DFT results

DFT-LDA run on titanium aluminide (space group I41/amd, tetragonal) (remark: doubtful: the average over energy may be far from the value at the Fermi level itself, and can even change the other way) finished: mean density of states in a window of roughly ±0.2 eV centred on EF = 0.614 states/eV per atom
PBEsol on HSE06 bands + spin-orbit coupling run on BeO (space group P42/mnm) finished: isotropic average of the electron mobility at room temperature = 452.6 cm² V⁻¹ s⁻¹, mobility of electrons within the basal plane at room temperature = 423.6 cm² V⁻¹ s⁻¹, electron mobility μe in the c direction at room temperature = 510.9 cm² V⁻¹ s⁻¹
GGA-PBEsol run on InBPSb (space group R3m), +3% biaxial strain in the (0001) plane finished: elastic constant C33 = 163.4 GPa, elastic constant C44 = 36.92 GPa, energy relative to the unstrained structure = 18.33 meV atom⁻¹, mean in-plane stress σ∥ (positive = tensile) = 4.462 GPa, ν_VRH = 0.220, polycrystalline longitudinal sound velocity = 4.828 km s⁻¹
GGA-PBEsol run on ordered Hf0.25Ti0.75H2 (space group I4/mmm, tetragonal) finished: formation enthalpy = -0.60 eV per atom
PBE+D3 run on CuAu-ordered GaP0.5As0.5, (001) biaxial strain, ε = -3% (remark: doubtful) finished: energy relative to the unstrained structure = 15.49 meV atom⁻¹, mean in-plane stress σ∥ (positive = tensile) = -3.971 GPa
GGA-PBEsol run on IrRh3Al4 (space group Im-3m) finished: polycrystalline longitudinal sound velocity = 6.130 km s⁻¹, vt (polycrystal) = 3.291 km s⁻¹, Debye temperature from elastic wave velocities = 463.0 K
r²SCAN run on copper (space group Fm-3m, cubic), (001) biaxial strain, ε∥ = +2.25%, ε⊥ = 0 finished: basal-plane resistivity scaling figure of merit (ρ0λ) = 6.749 10⁻¹⁶ Ω m², ρ × λ parallel to the c axis = 6.822 10⁻¹⁶ Ω m², energy relative to the unstrained structure = 11.46 meV atom⁻¹, mean in-plane stress σ∥ (positive = tensile) = 6.754 GPa
GGA-PBEsol run on ZnLa (space group Pm-3m) finished: Debye temperature from elastic wave velocities = 226.7 K
r²SCAN run on δ-AuSn (space group P63/mmc, hexagonal) finished: ρ(300 K) = 12.0 μΩ cm [expt.: resistivity 10 μΩ cm (nickel arsenide structure, 298 K, approximate)]
GGA-PBEsol run on NaCl-type lanthanum arsenide finished: V/N = 28.5 Å³/atom [expt.: volume 28.72 Å³/atom (diffraction)]
GW (G₀W₀@LDA) run on KTaO3 (space group Pm-3m), -3.6% biaxial strain in the (001) plane finished: calculated VBM–CBM gap = 3.71 eV [expt.: unstrained KTaO3 (perovskite, Pm-3m): band gap 3.6 eV]
PET-OMAD-S (machine-learned potential) run on Mg3CdO4 (space group Pm-3m) finished: vt (polycrystal) = 4.265 km s⁻¹, Debye temperature from elastic wave velocities = 641.9 K